ordered Si0.25Ge0.75 (P3m1) was studied in r²SCAN, where its volume equals 22 A^3/atom. Within GGA-PBE, Nb3HfO8 (Immm) is found to have a volume of 12 A^3/atom. Al2Hf5C3 (R-3m) was studied in SevenNet-0 (machine-learned potential), where its volume equals 16 A^3/atom. Within r2SCAN+SOC, anti-CdI2-type W2C is found to have a volume of 12 A^3/atom. Within PET-OMat-S (machine-learned potential), Al2FeLa3O9 (P4/mmm) (biaxially strained by -1.2% in the (001) plane) is found to have a volume of 11 A^3/atom. Within PET-MAD-S 1.6 (machine-learned potential), GeTaCSn (P3m1) is found to have a volume of 20 A^3/atom. Within GFN1-xTB (tight binding), InGaN2 (P3m1) (-2% uniaxial strain along [11-20]) is found to have a volume of 15 A^3/atom. TaTi4N5 (P-6m2) was studied in GGA-PBEsol, where its volume equals 10 A^3/atom. In experiments on TiPbO3 (P4mm), the volume is 12.62 Å³/atom (298 K, diffraction). Within r²SCAN, cubic perovskite TiPbO3 is found to have a volume of 12 A^3/atom. As measured, RuO2 (P42/mnm) has a volume of 10.46 Å³/atom (diffraction). RuO2 (Pa-3) was studied in r²SCAN, where its volume equals 9 A^3/atom. Within DFT-LDA, MoTiSi2 (R-3m) is found to have a volume of 15 A^3/atom. TiSi (Cmmm) (biaxially strained by +1.5% in the (001) plane) was studied in PET-OMat-S (machine-learned potential), where its volume equals 15 A^3/atom. ordered Sc0.2Ga0.4Al0.4N (R3m) (at 2.5 GPa) was studied in GGA-PBEsol, where its volume equals 11 A^3/atom. In experiments on Pd (Fm-3m) at ambient pressure, the volume is 14.75 Å³/atom (diffraction). Within GGA-PBE, face-centered cubic Pd (at 1.5 GPa) is found to have a volume of 15 A^3/atom. Within GFN1-xTB (tight binding), inverse spinel Ga2MgO4 (Imma) is found to have a volume of 11 A^3/atom. Within MACE-MPA-0 (machine-learned potential), TaVO4 (I-4m2) (biaxially strained by -1% in the (110) plane) is found to have a volume of 13 A^3/atom. Ba4P2FCl (C2/m) (biaxially strained by +0.5% in the (010) plane) was studied in PET-MAD-S 1.6 (machine-learned potential), where its volume equals 33 A^3/atom. Within PET-OMat-S (machine-learned potential), RuCo2Si6 (P-3m1) is found to have a volume of 14 A^3/atom. Within GGA-PBEsol, hexagonal RbMgF3 (P63/mmc) (+2.4% biaxial strain in the (0001) plane) is found to have a volume of 14 A^3/atom. Ag2CuAl (P3m1) (at 5 GPa) was studied in DFT-LDA, where its volume equals 14 A^3/atom. In experiments on unstrained HgO (Imm2), the volume is 16.13 Å³/atom (diffraction). hexagonal HgO (uniaxial strain ∥ [1-100]: +1.5%) was studied in PBE+D3(BJ), where its volume equals 17 A^3/atom. Within PBEsol+U, LaSi2TaO8 (I-4m2) is found to have a volume of 12 A^3/atom. Within DFT-LDA, MgHgZn2O4 (P3m1) is found to have a volume of 12 A^3/atom. PbHfBa2O6 (P4/mmm) (uniaxial strain ∥ [001]: -2.4%) was studied in GGA-PBE, where its volume equals 15 A^3/atom.